Simulation summary

formula, symmetry, system, theory, remark, result, measured
SnHfTe4, No. 82, "biaxial ε_∥ = +2.4%, (001) plane", optB88-vdW, -, electron effective mass 0.64 m_e, -
In3Sn, Cm, -, BLYP, -, volume 35.1 Å³/atom, -
RuNiPt2, P4/mmm, -, PET-OMat-S (machine-learned potential), -, formation energy 0.12 eV/atom, -
Li2ClBr, P3m1, -1% biaxial strain in the (0001) plane, GW (G0W0 from PBEsol), -, calculated band gap 7.67 eV, -
Cr3Si-type AlNb3, -, +0.5% [110] uniaxial strain, DFT-PBE, -, calculated band gap 0.00 eV, "unstrained AlNb3 (Pm-3n): band gap 0 eV (a metal, no gap)"
Ti2TaZrSi4, No. 47, -, optB86b-vdW, -, density of states within about 0.2 eV of the Fermi level 0.556 states/eV per atom, -
InSc3YN5, No. 160, -, MACE-MPA-0+D3(BJ) (machine-learned potential), -, volume 12.1 Å³/atom, -
CoCdO3, Pnma, -, DFT-PBE, "doubtful: differences from other cells or methods may come from unequal k-meshes, smearings or other settings", spin polarisation near the Fermi level -50.59 %, -
Ba2RuPbO6, P4/mmm, -, vdW-DF-C09, -, density of states within about 0.2 eV of the Fermi level 0.223 states/eV per atom; spin polarisation near the Fermi level -25.82 %; largest spin moment on one atom 1.678 μB, -
fcc Al, -, -, LAK, -, calculated band gap 0.00 eV, "band gap 0 eV (a metal, no gap)"
SnGeSi4N8, No. 6, -3% [001] uniaxial strain, HSE06@PBE, -, calculated band gap 4.19 eV, -
InAlZnO4, R3m, -1% biaxial strain in the (0001) plane, DFT-PBE, -, lattice constant a 3.262 Å; lattice constant c 26.18 Å; density 5.601 g/cm³; mean distance to the nearest neighbour 1.965 Å; shortest distance from Al to its first shell of neighbours 1.883 Å; longest distance from Al to its first shell of neighbours 1.907 Å, -
NiCoFe, No. 44, -, PET-OMat-S (machine-learned potential), -, volume 10.5 Å³/atom, -
ScLa3O6, No. 156, -, DFT-PBE, -, volume 15.3 Å³/atom, -
HfMg2SiO6, No. 146, -, DFT-PBEsol, doubtful: it includes the strain energy of another functional's geometry, formation energy -2.99 eV/atom, -
ZnGeO2, No. 36, -, GW (G0W0 from PBE), -, calculated smallest direct gap 2.938 eV, -
GaScY2N4, No. 160, -, DFT-PBEsol, -, lowest optical phonon at the zone centre (negative if imaginary) 77.29 cm⁻¹; mean electronic relative permittivity 10.51, -
SnSi3C2Ge2, No. 35, at 7.5 gigapascals, GFN1-xTB (tight binding), -, volume 15.4 Å³/atom, -
Pb4S3Se, No. 166, "biaxial ε_∥ = -4.5%, (0001) plane", DFT-HSE06, doubtful: it includes the strain energy of another functional's geometry, energy relative to the unstrained cell 44.41 meV/atom, -
MnLa2Si2, No. 55, -, DFT-PBE, -, magnetic moment 0.71 μB/atom, -
BaZrO2Se, P4/mmm, -, DFT-HSE06, -, calculated band gap 2.85 eV, -
pyrochlore Ti2Lu2O7, -, -, DFT-r2SCAN, doubtful, formation energy -3.61 eV/atom, -
WVZr, No. 74, -1.5% biaxial (001) strain at constant perpendicular cell length, DFT-PBEsol, -, calculated band gap 0.00 eV, -
GaInS2, No. 160, -, PBE+D3(BJ), -, hole mass (harmonic mean over directions) 0.306 m_e; shear modulus (Hill average) 19.49 GPa; Young's modulus (Hill average) 48.40 GPa; elastic constant C11 89.31 GPa; elastic constant C12 25.84 GPa, -